Simulation summary

FeCo9 (P-6m2) | MEAM (force field) | volume per atom: 11.1 Å³ per atom
manganese(II) telluride (P63/mmc), (0001) biaxial strain, ε = -1.5% | CHGNet 0.3.0 (machine-learned potential) | volume per atom: 22.6 Å³ per atom [expt.: unstrained MnTe (Fm-3m): volume 26.73 Å³/atom (diffraction)]
sodium scandium tetrafluoride (P-6), (11-20) biaxial strain, ε = +2% | DFT-PBEsol (remark: doubtful) | effective mass of electrons: 6.52 m₀
ordered HfSe1.5Te0.5 (P3m1) | PBE+D3(BJ) | ΔH_f: -1.20 eV atom⁻¹